{"compound": "AlB2-type yttrium diboride", "method": "PET-OMAD-S (machine-learned potential)", "volume [Å³ per atom]": 11.8, "experiment": "volume 12.12 Å³/atom (diffraction)"}
{"compound": "In3GaSb4", "space_group": "No. 115", "method": "LDA", "shear modulus (Hill average) [GPa]": 24.26, "Young's modulus (Hill average) [GPa]": 62.35, "elastic constant C11 [GPa]": 84.18, "elastic constant C12 [GPa]": 23.00, "elastic constant C13 [GPa]": 37.29, "elastic constant C33 [GPa]": 71.17}
{"compound": "CuC2N2Se2", "space_group": "P-1", "method": "HSE06+D3(BJ)", "formation energy [eV per atom]": 0.41}
{"compound": "Mg2HgSeTe2", "space_group": "No. 1", "method": "r2SCAN+D3(BJ)", "volume [Å³ per atom]": 31.2}
{"compound": "HfTiPd", "space_group": "No. 129", "method": "HSE06", "formation energy [eV per atom]": -0.53}
{"compound": "TiB3N4", "space_group": "No. 6", "method": "PET-MAD-S 1.6 (machine-learned potential)", "formation energy [eV per atom]": -1.10}
{"compound": "BeAl2Te4", "space_group": "I-4", "method": "r2SCAN", "mean electronic relative permittivity": 7.113, "long-wavelength refractive index (mean over directions)": 2.667, "birefringence (extraordinary less ordinary index)": 0.002}
{"compound": "Sb4Se3", "space_group": "Pnma", "system": "at 0.5 GPa", "method": "optB88-vdW", "calculated band gap [eV]": 1.05}
{"compound": "YHgO6I", "space_group": "No. 149", "method": "PBEsol", "elastic constant C13 [GPa]": 86.64, "elastic constant C33 [GPa]": 150.4, "elastic constant C44 [GPa]": 53.45, "Poisson's ratio (Hill average)": 0.345, "longitudinal speed of sound in a polycrystal [km/s]": 5.221, "transverse speed of sound in a polycrystal [km/s]": 2.537}
{"compound": "Ru3Zn", "space_group": "No. 187", "method": "HISS", "calculated band gap [eV]": 0.00}
{"compound": "CsRbAg2Te2", "space_group": "P-3m1", "system": "on the lattice of CsKAg2Te2", "method": "PBEsol", "remark": "without LO-TO splitting", "highest zone-center phonon [cm⁻¹]": 145}
{"compound": "KGaS2 (potassium thiogallate)", "space_group": "No. 15", "method": "r2SCAN", "mean distance from Ga to its 4 nearest neighbours [Å]": 2.292}
{"compound": "ScRhIn5", "space_group": "No. 123", "method": "HSE06", "formation energy [eV per atom]": -0.48}
{"compound": "VMoSiGe", "space_group": "No. 25", "method": "LDA", "volume [Å³ per atom]": 14.0}
{"compound": "BaAgP", "space_group": "No. 187", "system": "-1.5% [0001] uniaxial strain", "method": "M06", "calculated band gap [eV]": 1.39}
{"compound": "YPtInAl4", "space_group": "P4/mmm", "method": "r2SCAN", "phonon-limited resistivity at 300 K [μΩ cm]": 17.9}